Crystal, Symmetry, Case, experimental value, Theory, Remark, Result
51R-CSi, -, -, "a = 3.073, c = 128.17 Å (51R), density = 3.218 g/cm³ (51R, 300 K)", PBEsol, -, lattice parameter along the a axis 3.078 Å; lattice parameter c 128.4 Å; ρ 3.223 g/cm3; ⟨dNN⟩ 1.885 Å; smallest first-neighbour distance of silicon 1.884 Å; largest Si–ligand distance in the first coordination shell 1.893 Å
CuIn4Ni, "I422, no. 97", using the AgCuIn4 cell parameters, -, PBEsol, "doubtful: the k-mesh, or the interpolation on it, may be too coarse", density of states N(E) averaged over approximately EF ± 0.2 eV 0.550 states/eV per atom
HfN3TiZr, "Imm2, no. 44", uniaxially strained by +1.6% along [100], -, PBEsol, -, volume 11.0 Å3/atom
GeO6PbW, "P2, no. 3", under 1 GPa, -, PBE, -, me* 1.82 m₀
CoAl, P213, -, -, EAM (force field), -, volume 14.0 Å3/atom
Mg4Ni6P6Rh, "Im-3m, no. 229", -, -, PBE, -, total magnetic moment per atom 0.00 Bohr magnetons per atom
GeSeSn2Te2, "P3m1, no. 156", shear strain of +3% between the [1-100] and [0001] directions, -, PBE, -, strain energy 1.882 meV/atom; stress in shear 0.678 GPa
CrCs2F6Na, "R-3m, no. 166", -, -, r²SCAN, -, total magnetic moment per atom 0.30 Bohr magnetons per atom
HfS5SeSn2, -, "two-dimensional structure, +1.5% in-plane biaxial strain", -, HSE06@PBE, -, computed lowest direct bandgap 2.041 eV
Br6CdCs2Pb, "P4/mmm, no. 123", +1.5% isotropic strain within the (100) plane, -, LDA, -, strain energy 3.546 meV/atom; mean in-plane stress (negative in compression) 1.025 GPa
SnSiC2, P-4m2, -3% biaxial strain in the (110) plane, -, MACE-MPA-0 (machine-learned potential), -, softest optical mode frequency at q = 0 (negative if unstable) 192.0 cm-1
Al3As2Sb, "Imm2, no. 44", -, -, r²SCAN+rVV10, doubtful, direction-averaged hole mass mh (harmonic mean) 0.247 m₀
InO6Sc3, "Cm, no. 8", -, -, PBEsol, -, me* 0.56 m₀
O6SeTl6, "R-3, no. 148", -, -, PBE, -, ρ 9.230 g/cm3; ⟨dNN⟩ 2.164 Å; lattice parameter along the a axis 9.627 Å; lattice parameter c 9.423 Å; mean bond length between the Se site and its 6 nearest neighbours 1.866 Å
ordered Sn0.5Ge0.5Se, -, "two-dimensional structure, uniaxial ΔL/L0 = +1.6% along the in-plane direction orthogonal to a shortest lattice vector", -, PBEsol, "doubtful: the k-points may have missed a band edge, or a crossing of bands", computed E_gap 0.78 eV
ClTeY, "P6_3mc, no. 186", using the BiTeCl cell parameters, -, GW (G0W0@PBEsol), -, computed lowest direct bandgap 3.226 eV
wolframite-type GaO4Ta, -, -, -, PBEsol, -, incompressibility 212 GPa
La2O6W, "I-42m, no. 121", -, -, PBEsol, doubtful, direction-averaged hole mass mh (harmonic mean) 2.165 m₀
Co2Fe3Ni, "P4/mmm, no. 123", -, -, WC, doubtful: it includes the strain energy of another functional's geometry, formation enthalpy 0.01 eV per atom
Hf2In2O7, "C2/m, no. 12", using the In2Ge2O7 cell parameters, -, PBEsol, -, ⟨dNN⟩ 1.941 Å; mean bond length between the Hf site and its 4 nearest neighbours 1.922 Å
TiSnSe4, -, "sheet, -1% biaxial strain in its plane", -, LDA+SOC, -, density of states N(E) averaged over approximately EF ± 0.2 eV 0.212 states/eV per atom
H4ScNF4, I4/mcm, at 2 GPa, -, r²SCAN+D3(BJ), -, lattice parameter along the a axis 5.397 Å; lattice parameter c 13.05 Å; ρ 2.427 g/cm3; ⟨dNN⟩ 1.505 Å; smallest first-neighbour distance of scandium 1.974 Å; largest Sc–ligand distance in the first coordination shell 2.007 Å
Fe2NNi2, "Cmmm, no. 65", -, -, PBEsol, -, computed E_gap 0.00 eV
ZnO, P42/mnm, -, ZnO (P63mc): formation enthalpy = -349.6 kJ/mol, vdW-DF, -, formation enthalpy -1.67 eV per atom
Ba3O9Ti2Zr, "P4mm, no. 99", "+2.25% (001) biaxial strain, out-of-plane dimension fixed", -, PBEsol, -, ⟨dNN⟩ 2.173 Å; smallest first-neighbour distance of oxygen 1.877 Å; largest O–ligand distance in the first coordination shell 2.081 Å
Ge2O6TiZr, "Pmm2, no. 25", -, -, r²SCAN, -, formation enthalpy -2.39 eV per atom
LiZnPO4, I-4, "+2% uniaxial strain along [001], other dimensions held", -, PBEsol, -, computed lowest direct bandgap 5.017 eV
Lu, "P6_3/mmc, no. 194", uniaxially strained by -2.25% along [0001], -, PBE, without LO-TO splitting, ω_max(Γ) 132 cm-1
In3GaO6, R3, "+3% biaxial strain in the (0001) plane, other dimensions held", -, PBE0@PBE, -, computed lowest direct bandgap 2.951 eV
ordered Si0.5Ge0.5, "R3m, no. 160", -2% isotropic strain within the (11-20) plane, -, GFN1-xTB (tight binding), -, volume 22.5 Å3/atom
AlN, "P6_3/mmc, no. 194", -, "AlN (wurtzite, P63mc): bulk modulus = 207.9 GPa", MEAM (force field), -, incompressibility 240 GPa
MnZn3, P4/mmm, "+1.6% biaxial strain in the (001) plane, other dimensions held", -, PET-OMat-S (machine-learned potential), doubtful, strain energy 5.274 meV/atom; mean in-plane stress (negative in compression) 2.745 GPa